DFT results

NaMn₂CuAs₂ (space group Amm2) / DFT-r2SCAN / maximum spin polarization of the current over all directions 0.0 % / largest altermagnetic band splitting 0.00 eV / mean altermagnetic band splitting 0.000 eV
MnNbCl₆ (space group R3̄) / r²SCAN+U+rVV10 (remark: the magnetic order is undecided) / largest atomic magnetic moment 4.45 Bohr magnetons / volume magnetization μ_0M 0.00 T
ThCBr (space group C2/m) / r²SCAN+rVV10 / formation energy from the elements -1.3 eV/atom
K₂MgBeF₆ (space group Fm3̄m) / DFT-r2SCAN / volume 11 A^3/atom
LiMgVO₄ (space group Cmcm) / DFT-HSE06 / theoretical E_g (direct) 5.20 eV; vs measured: band gap = 3.43 eV (powder, UV-Vis diffuse reflectance)
NaFe(AsO₄)F (space group C2/c) / r²SCAN+U / volume 12 A^3/atom
KLiPtSe₃ (space group C2/m) / DFT-PBE / crystallographic density D_x 4.85 g/cc / energy relative to the most stable decomposition products 59 meV/atom / atomisation energy per atom 3.41 eV/atom
Eu₂RhPd₂Si₃ (space group Amm2) / DFT-r2SCAN / theoretical E_g 0.0 eV
RbBe2CN3 (space group Cmcm) / r²SCAN+rVV10 / G 38 GPa / elastic modulus 98 GPa
Ca₅FeCr₂O₈ (space group Pmmm) / r²SCAN+U / largest atomic magnetic moment 3.32 Bohr magnetons / volume magnetization μ_0M 0.00 T / lowest energy among non-FM spin configurations, referenced to FM -257 meV per magnetic atom
BaCd₂Sb₂ (space group P3̄m1), temperature: 300 / Boltzmann equation in PET-MAD, on a structure that the potential relaxed and DFT didn't / coherence (tunnelling) conductivity normalised to total κ_L at 300 K (BTE, MLIP force constants) 4 % / MLIP-BTE ratio of four-phonon to total scattering for heat-conducting modes at T = 300 K 9 % / thermal-conductivity-weighted median phonon mean free path at 300 K from the BTE with a machine-learning interatomic potential 37.6 nm
YRhTe (space group F4̄3m) / DFT-HSE06 / theoretical E_g (direct) 0.96 eV
MnSnO₄ (space group I4₁md) / r²SCAN+U / largest atomic magnetic moment 2.60 Bohr magnetons / volume magnetization μ_0M 0.00 T / lowest energy among non-FM spin configurations, referenced to FM -4 meV per magnetic atom
La₂CrVO₆ (space group P2₁/c) / r²SCAN+rVV10 / net magnetic moment μ 0.1 μ_B/atom
La2SeS2 (space group I-42d) / DFT-r2SCAN / net magnetic moment μ 0.0 μ_B/atom
Mo2MnSi2 (space group P4/mbm) / DFT-r2SCAN / largest atomic magnetic moment 3.66 Bohr magnetons / volume magnetization μ_0M 0.00 T / abs(P(E_F)) 0.0 % / lowest energy among non-FM spin configurations, referenced to FM -263.1 meV per magnetic atom